Simulation summary

Crystal, Space group, Case, Functional, Remark, Result, experiment
Mo1 Se6 Sn1 Ta1, P3m1, -, rev-vdW-DF2, -, heat of formation -0.45 eV atom⁻¹, -
Hf2 Nb1 O8 Ti1, Cm, -, r2SCAN+rVV10, doubtful: it includes the strain energy of another functional's geometry, heat of formation -3.40 eV atom⁻¹, -
ScTa, P-3m1, -, r²SCAN, -, "density 9.097 g/cc; mean nearest-neighbour distance 3.013 Å; cell parameter a 3.054 Å; unit-cell edge length c 10.21 Å; ⟨d_NN⟩ (Sc site, 12-fold coordination) 3.118 Å", -
titanium monosilicide, Cmmm, -0.5% (010) biaxial strain, PBE, -, V/N 14.7 Å3/atom, -
Hf2 N4 Sn1, Imma, -, PET-MAD-S 1.6 (machine-learned potential), -, V/N 13.1 Å3/atom, -
Cu2SnS3, Cc, +2% biaxial strain in the (001) plane, PET-OMat-S (machine-learned potential), -, E_strain 5.959 meV per atom; mean biaxial stress (tension positive) 2.297 GPa, -
dhcp copper, -, -, rev-vdW-DF2, -, V/N 11.7 Å3/atom, Cu (Fm-3m): volume = 11.81 Å³/atom (diffraction)
TiMo2SnS8, C2/m, -, BLYP, doubtful: it includes the strain energy of another functional's geometry, heat of formation -0.70 eV atom⁻¹, -
Co5 Ni1 Ti4, P4/mmm, +0.5% (110) biaxial strain, PBEsol, -, lattice strain Δd/d_0 of the (110) planes -0.406 %, -
F8 Ge1 Sn1 Sr2, P4mm, -, rVV10, -, conduction-band effective mass 0.72 m_e, -
Al4TeSeS2, P3m1, at 6 GPa, r2SCAN+D3(BJ), without LO-TO splitting, ω_max(Γ) 506 1/cm, -
Al1 Ga1 In2 O6, R3, -, LDA, doubtful, hole effective mass (harmonic mean over directions) 1.601 m_e, -